DFT results

Crystal, Symmetry, Case, Theory, Remark, Result, observed
Co5Pd3Pb2Ge2, Pmm2, at 4.5 GPa, DFT-PBE, -, a 4.247 angstrom; cell length b 5.337 angstrom; unit-cell edge length c 7.591 angstrom; density 11.33 g/cc; average nearest-neighbor distance ⟨d_NN⟩ 2.448 angstrom; d_avg (Pb site to first-shell neighbours) 2.751 angstrom, -
defect chalcopyrite zinc thiogallate, -, -, HSE06@PBE, -, calculated E_g^dir 3.473 eV, -
Mn2Co4SiSb, "R-3m, no. 166", -, DFT (LDA), -, DOS within ~0.2 eV of E_F 0.766 states/eV per atom; largest on-site spin moment 2.886 μ_B, -
AgLiTa2O6, "R3, no. 146", -, RPBE, -, calculated E_g^dir 2.329 eV, -
Au5Ag2, "R-3m, no. 166", +0.75% biaxial strain in the (0001) plane, EAM (force field), -, strain energy 1.151 meV atom⁻¹; avg. in-plane stress (+ = tension) 1.437 GPa, -
GeBiSb3Te7, "P3m1, no. 156", +0.75% biaxial strain in the (0001) plane, PBE0@PBE, "doubtful: the step to a band edge, which was taken from another method's bands, may not hold here", calculated E_g^dir 1.085 eV, -
Ag3Pt, "Pm-3m, no. 221", "+2.25% biaxial strain in the (001) plane, other dimensions held", PW91, -, DOS within ~0.2 eV of E_F 0.281 states/eV per atom; average Fermi velocity 8.620 10⁵ m/s; strain energy 12.76 meV atom⁻¹; avg. in-plane stress (+ = tension) 5.035 GPa, -
TiAl2, Cmmm, -1% uniaxial strain along [010], DFT (LDA), -, DOS within ~0.2 eV of E_F 0.433 states/eV per atom; strain energy 1.006 meV atom⁻¹; axial stress under uniaxial loading (tensile positive) -1.962 GPa, -
carbon dioxide, "C2/c, no. 15", -, GW (G0W0@PBE), -, calculated E_g^dir 10.25 eV, -
Sr2PdO3, Immm, -1.5% biaxial strain in the (100) plane, MACE-MPA-0 (machine-learned potential), without LO-TO splitting, top zone-centre optical mode 579 1/cm, -
PdPtGeSi, "Pm, no. 6", at 2.5 GPa, r2SCAN+rVV10+SOC, -, total DOS at the Fermi energy 0.246 states/eV per atom, -
EuSrVO4, I4mm, -2% uniaxial strain along [100], DFT-PBEsol, -, net magnetic moment μ 1.11 μB/atom, -
InCuPtSn, "F-43m, no. 216", -, SevenNet-l3i5 (machine-learned potential), -, ΔE_f 0.03 eV/atom, -
GaAl2PAs2, "I-4m2, no. 119", "+3% biaxial strain in the (001) plane, other dimensions held", PET-OMAD-S (machine-learned potential), -, strain energy 18.44 meV atom⁻¹; avg. in-plane stress (+ = tension) 4.217 GPa, -
cubic perovskite lead metastannate, -, -, GW (G0W0@PBE), -, calculated E_g^dir 3.801 eV, "PbSnO3 (Fd-3m): band gap 2.8 eV (powder, UV-vis diffuse reflectance)"
ordered Zr0.25Ti0.75O2, "P2/m, no. 10", -1% biaxial strain in the (010) plane, DFT-r2SCAN, -, V/N 10.9 Å³/atom, -